Computed values

compound; symmetry; system; method; remark; result; expt.
Zr₄GaZnC₂; P6̄m2, hexagonal; -; DFT-PBEsol; -; "elastic constant C33 199.1 GPa; elastic constant C44 10.53 GPa; Poisson's ratio (Hill average) 0.367"; -
Ti3Ru2Ga; P4/mmm; -; DFT-PBEsol; -; formation energy -0.63 eV per atom; -
VRu; Cmmm, orthorhombic; -; hybrid DFT (HSE06); -; lowest optical phonon at the zone centre (negative if imaginary) -67.36 cm⁻¹; -
C2N2; Pbca; at 1 GPa; HSE06+D3; -; computed band gap 6.00 eV; -
Ba2OsBiO6; R-3; -1.5% uniaxial strain along [1-100]; DFT (r2SCAN); not the ground state; largest spin moment on one atom 1.627 μB; -
SnGe₅P₆; Cm, monoclinic; -; LDA+SOC; -; computed band gap 0.00 eV; -
WAg2; Immm; -; PET-OMat-S (machine-learned potential); -; lowest optical phonon at the zone centre (negative if imaginary) 86.69 cm⁻¹; -
Au2MgSiSe2Te2; C2; on the lattice of Au2CdSiSe2Te2; hybrid DFT (HSE06); -; computed smallest direct gap 1.563 eV; -
TaCr₂; Fd3̄m, cubic; biaxial ε∥ = +2.25%, (111) plane; DFT-PBEsol; without LO-TO splitting; highest zone-center phonon 404 cm⁻¹; -
MgTiNi₂; Fm3̄m, cubic; -; PET-OMat-S (machine-learned potential); -; bulk modulus 125 GPa; -
NbOsP; F4̄3m, cubic; -; MACE-MPA-0 (machine-learned potential); -; bulk modulus 226 GPa; -
Nb₃Ru₆Mn₂Fe; Immm, orthorhombic; -; hybrid DFT (HSE06); -; volume 14.7 Å³ per atom; -
Ti₃TaIn₂; P4/mmm, tetragonal; 2.5 GPa; DFT (r2SCAN); without LO-TO splitting; highest zone-center phonon 257 cm⁻¹; -
WSe3; Pm-3m; +1.6% biaxial strain in the (001) plane; GFN1-xTB (tight binding); -; lowest optical phonon at the zone centre (negative if imaginary) -52.94 cm⁻¹; -
CaLaZn₃In; P3m1, trigonal; in the unit cell of BaLaZn₃In; PBEsol+SOC; -; computed band gap 0.00 eV; -
Y₂AgGe; Amm2, orthorhombic; in the unit cell of Y₂AgSi; DFT (r2SCAN); -; phonon-limited resistivity at 300 K 43.0 μΩ cm; -
Cd₅S₃Te₂; I4̄m2, tetragonal; -2.25% [001] uniaxial strain; DFT (r2SCAN); -; "energy relative to the unstrained cell 0.946 meV/atom; uniaxial stress, positive in tension -0.446 GPa"; -
Ba3TiSn2O9; P-3m1; -; hybrid DFT (HSE06); -; electron effective mass 0.38 electron masses; -
SbSO; I4/mmm; -; r2SCAN+D3(BJ)-ATM; -; formation energy -0.77 eV per atom; -
Y₂CF₂; P3̄m1, trigonal; -; RPA@r2SCAN; -; formation energy -2.66 eV per atom; -
ScHfIr₂; C2/m, monoclinic; -; N12; -; density of states within about 0.4 eV of the Fermi level 0.557 states/eV per atom; -
InGa₂SbAs₂; Imm2, orthorhombic; -; PET-OMAD-S (machine-learned potential); -; bulk modulus 54 GPa; -
HfTi₂InB; P4/mmm, tetragonal; -; DFT (r2SCAN); -; formation energy -0.46 eV per atom; -
BaSrV2O7; C2; -; vdW-DF2; -; volume 18.4 Å³ per atom; -
InNbO₄ (indium orthoniobate); C2/m, monoclinic; -; PET-OMAD-S (machine-learned potential); -; bulk modulus 155 GPa; InNbO4 (wolframite, P2/c): bulk modulus = 179 GPa
GaN (gallium mononitride); P4₂/mnm, tetragonal; 8 GPa; PET-MAD-S 1.6 (machine-learned potential); -; volume 11.4 Å³ per atom; GaN (P63mc) at ambient pressure: volume = 11.52 Å³/atom (diffraction)
Ti₂O₃ (dititanium trioxide); Immm, orthorhombic; -; DFT-PBEsol; -; volume 10.3 Å³ per atom; Ti2O3 (R-3c): volume = 10.53 Å³/atom (diffraction)
CaIr₂Ge₂; Fmmm, orthorhombic; -; PET-OMAD-S (machine-learned potential); -; highest zone-centre vibration of the computed cell 281.5 cm⁻¹; -
In₅BiS₂Se₂Te₅; Cm, monoclinic; -; rVV10; -; volume 30.8 Å³ per atom; -
Zr2PdAl3; R-3m; +3% uniaxial strain along [1-100], other dimensions held; DFT (r2SCAN); -; "mean distance to the nearest neighbour 2.763 Å; shortest distance from Al to its first shell of neighbours 2.615 Å; longest distance from Al to its first shell of neighbours 2.733 Å"; -
NiAs-type AlAs; P63/mmc; -; DFT-PBEsol; doubtful; density of states within about 0.4 eV of the Fermi level 0.284 states/eV per atom; -
Hf₂SnS₂Se₄; P3m1, trigonal; biaxial ε∥ = +3%, (0001) plane; r2SCAN+D3(BJ); -; computed band gap 0.84 eV; -